Simulation summary

Au5Cu [P-62m], (10-10) surface, 4.2 Å film
functional: DFT-r2SCAN
density of states within about 0.2 eV of the Fermi energy: 0.230 states/eV per atom

CsBiNb2O7 [Pmc21]
functional: DFT-r2SCAN
lattice parameter a: 11.54 Å
lattice constant b: 5.415 Å
c-axis length: 5.494 Å
observed: a = 11.37, b = 5.422, c = 5.496 Å (295 K, powder XRD, on the paper's own axes)

GeC [Cmc21]
functional: DFT-PBEsol
mean atomic volume: 11.9 A^3/atom

Ti6Ni2N [C2/m], (100) surface, 15.1 Å film
functional: DFT-PBEsol
E_vac − EF: 4.62 eV

C4HfSiTi6 [P-6m2, hexagonal], neutral C monovacancy (V_{C}) (site 2 of 2), 48-atom cell, chemical potentials of the pure elements
functional: PET-MAD-S 1.6 (machine-learned potential)
ΔEf: 2.27 eV

Ag2FeO4Zn [P2/m, monoclinic], neutral Ag monovacancy (V_{Ag}) (site 1 of 2), 32-atom cell, chemical potentials of the pure elements
functional: r2SCAN+rVV10
remark: doubtful: it includes the strain energy of another functional's geometry
ΔEf: 1.36 eV

AsGa3P2 [Cc, monoclinic], neutral Cu interstitial (Cu_{i}), 36-atom cell, chemical potentials of the pure elements
functional: r2SCAN+D3(BJ)
ΔEf: 2.49 eV

Cu6GaO8 [I4/mmm, tetragonal]
functional: DFT-HSE06
density of states within about 0.4 eV of the Fermi energy: 0.331 states/eV per atom

Cd2S2SeSn [P3m1, trigonal]
functional: DFT-r2SCAN
ΔHf: -0.61 eV atom⁻¹

AsB8P6Sb [Amm2, orthorhombic]
functional: GLLB-SC
electron effective mass: 0.31 m_e

CsLiPbSe2, slab cut parallel to the (001) plane, thickness t ≈ 10 Å (ordered-cell indices), Rb substitution at the outermost Cs sites
functional: DFT-r2SCAN
E_vac − E_CBM: 2.42 eV

AgPt7 [Fm-3m, cubic]
functional: DFT-HSE06
density of states within about 0.4 eV of the Fermi energy: 0.917 states/eV per atom

Al19MgMo4 [C2, monoclinic], distant dopant pair
functional: r2SCAN+SOC
remark: doubtful: it includes the strain energy of another functional's geometry
binding energy Eb of the defect pair (negative for attraction): 0.105 eV

Al9SrY2 [R-3m, rhombohedral], neutral Y self-interstitial (Y_{i}), 48-atom cell, chemical potentials of the pure elements
functional: DFT (LDA)
remark: doubtful: it includes the strain energy of another functional's geometry
ΔEf: 2.21 eV

C5Ge3Si6Sn2 [Pm, monoclinic], neutral Ge-on-Sn antisite (Ge_{Sn}) (next to 2 C), 32 atoms/cell
functional: DFT-HSE06
density of states within about 0.4 eV of the Fermi energy: 0.122 states/eV per atom

AgLi3O4 [Pmmm, orthorhombic]
functional: DFT-PBEsol
ΔHf: -0.94 eV atom⁻¹

PdSe2O5 [C2/c], Ag substituting for Pd, 1 in 4
functional: DSH
remark: doubtful
computed widest band gap in the vicinity of the Fermi level: 3.391 eV

(100) Pt4Ta surface [I4/m, tetragonal], t_film = 12.5 Å
functional: DFT-r2SCAN
density of states within about 0.2 eV of the Fermi energy: 0.672 states/eV per atom

(110) CoFePt surface [I4mm, tetragonal], t_film = 5.7 Å
functional: DFT-PBEsol
density of states within about 0.2 eV of the Fermi energy: 1.232 states/eV per atom
spin polarization around the Fermi energy: -57.39 %
highest spin moment of any atom: 3.021 Bohr magnetons

Mn3Ni2 [P4/mmm, tetragonal]
functional: DFT (LDA)
total magnetic moment per atom: 2.47 Bohr magnetons per atom

Y2O2BrI [P4mm], sheet, 1 layer
functional: MS0
harmonic mean of the directional hole effective masses: 0.500 m_e

(110) Al2AsBi surface [I-42d, tetragonal], t_film = 8.5 Å
functional: DFT-HSE06
E_vac − E_VBM: 5.17 eV

AlCo2Ga3Hf2Ir4Ti4 [Fmm2, orthorhombic]
functional: PET-OMat-S (machine-learned potential)
polycrystalline transverse sound velocity: 2.077 km s⁻¹
Debye temperature from elastic constants: 280.8 K

Li2PdSb [F-43m, cubic], neutral Pd monovacancy (V_{Pd}), 32 atoms/cell
functional: DFT-HSE06
density of states within about 0.4 eV of the Fermi energy: 0.281 states/eV per atom